Simulation summary

Calculations on Cd2ZnS2Te (I-4m2) with Stillinger-Weber (force field) yield a minimum optical phonon frequency ω<sub>min</sub> at the Γ point (imaginary modes negative) of 73.35 cm-1.
With PBEsol, we obtain for LiNbO3-type ZnTiO3 (R3c) (+3% biaxial strain in the (0001) plane) a strain energy E<sub>s</sub> of 20.95 meV per atom and a mean biaxial stress (tension positive) of 10.72 GPa.
With HSE06+D3(BJ), we obtain for HfVBr<sub>6</sub> (#162) an incompressibility of 16 GPa.
Calculations on PbZn<sub>3</sub>O<sub>4</sub> (#115) with RPA@r2SCAN yield a formation energy per atom of -1.5 eV per atom.
With r2SCAN+SOC, we obtain for InGa2Si (Pmmm) (on the lattice of InGa2Al) (remark: doubtful: the k-mesh, or the interpolation on it, may be too coarse) an electronic density of states near the Fermi level (within about 0.2 eV) of 0.415 states/eV per atom and an average v<sub>F</sub> of 10.24 10⁵ m/s.
With HISS, we obtain for TaNi<sub>6</sub>Al (#123) a calculated energy gap of 0.0 eV.
Calculations on Cu5NiSn2 (I4/mmm) with PET-OMat-S (machine-learned potential) yield a volume per atom of 14 Å3/atom.
With r2SCAN, we obtain for Ga<sub>2</sub>Al<sub>2</sub>AsSb<sub>3</sub> (#156) (+2% (11-20) biaxial strain, out-of-plane dimension fixed) a minimum optical phonon frequency ω<sub>min</sub> at the Γ point (imaginary modes negative) of 42.63 cm-1.
Experiment gives unstrained LaNbO4 (monoclinic fergusonite, C2/c) a highest zone-centre phonon of 803.4 cm⁻¹ (powder, 300 K, Raman spectroscopy). With r2SCAN, we obtain for fergusonite lanthanum niobate (#15) (+2.4% (001) biaxial strain) (remark: without LO-TO splitting) a maximum zone-center phonon frequency (no LO-TO splitting) of 809 cm-1.
With LDA, we obtain for Pd<sub>4</sub>Se<sub>3</sub>S<sub>5</sub> (#156) (remark: doubtful: it includes the strain energy of another functional's geometry) a formation energy per atom of -0.4 eV per atom.
Calculations on PtAg<sub>3</sub> (#221) (P = 4 GPa) with r2SCAN (remark: doubtful) yield an electronic density of states near the Fermi level (within about 0.2 eV) of 0.255 states/eV per atom.
Calculations on lutetium (#194) (+3% (11-20) biaxial strain, out-of-plane dimension fixed) with HSE06 yield an electronic density of states near the Fermi level (within about 0.2 eV) of 1.651 states/eV per atom, an average v<sub>F</sub> of 3.049 10⁵ m/s, a strain energy E<sub>s</sub> of 15.01 meV per atom and a mean biaxial stress (tension positive) of 2.491 GPa.
With LDA, we obtain for CaTl<sub>2</sub>Cl<sub>4</sub> (#12) (remark: doubtful: it includes the strain energy of another functional's geometry) a formation energy per atom of -1.7 eV per atom.
Calculations on CsScC2S6 (R-3) with PBEsol yield an electron effective mass m* of 0.69 m_e.
Calculations on ZrTi<sub>2</sub>HfO<sub>8</sub> (#65) with PBEsol yield a calculated energy gap of 2.1 eV.
With PBEsol+DMFT, we obtain for B2 CoGa (#221) (P = 6 GPa) a highest long-lived on-site d-electron moment in the paramagnetic (PM) phase of 0.196 Bohr magnetons, a maximum short-time (τ = 0) d-shell moment of 1.354 Bohr magnetons and a quasiparticle mass enhancement of 1.462.
As measured, unstrained NaCuC2 (P4/mmm) has c = 4.96 Å (X-ray powder diffraction). With r2SCAN, we obtain for NaCuC<sub>2</sub> (#123) (-0.5% uniaxial strain parallel to [100]) a unit cell dimension c of 4.913 Å, a D<sub>calc</sub> of 2.702 g/cm^3, an average nearest-neighbor distance of 1.756 Å, a shortest C–neighbor distance in the first coordination shell of 1.244 Å, a maximum first-shell C–neighbour separation r<sub>max</sub> of 1.244 Å and an average transverse strain of 0.081 %.
Calculations on PtRh5 (P-62m) with PET-OMat-S (machine-learned potential) yield a volume per atom of 14 Å3/atom.
With r2SCAN+rVV10, we obtain for B<sub>3</sub>PN<sub>2</sub> (#63) (remark: doubtful: the cells may differ in a second way, such as a distortion that only some of them made, so their differences needn't come from the stated change) an electron effective mass m* of 0.60 m_e.
With HSE03, we obtain for CaSrGaSi (#38) (remark: doubtful) an average v<sub>F</sub> of 4.649 10⁵ m/s.
Calculations on RbLiTeO<sub>4</sub> (#82) with PBEsol yield a G<sub>H</sub> of 13.47 GPa, a VRH Young's modulus of 34.07 GPa, an elastic constant C<sub>11</sub> of 51.35 GPa, an elastic constant C<sub>12</sub> of 16.67 GPa and an elastic constant C<sub>13</sub> of 13.17 GPa.
With rev-vdW-DF2, we obtain for Ga<sub>5</sub>Si (#189) (in the unit cell of Al<sub>5</sub>Si) a calculated energy gap of 0.0 eV.
With PBEsol+D3, we obtain for Al<sub>2</sub>SeS (#160) a minimum optical phonon frequency ω<sub>min</sub> at the Γ point (imaginary modes negative) of 74.48 cm-1.
Calculations on Ti<sub>6</sub>Al<sub>2</sub>N (#225) with HSE06 yield an electronic density of states near the Fermi level (within about 0.2 eV) of 0.981 states/eV per atom.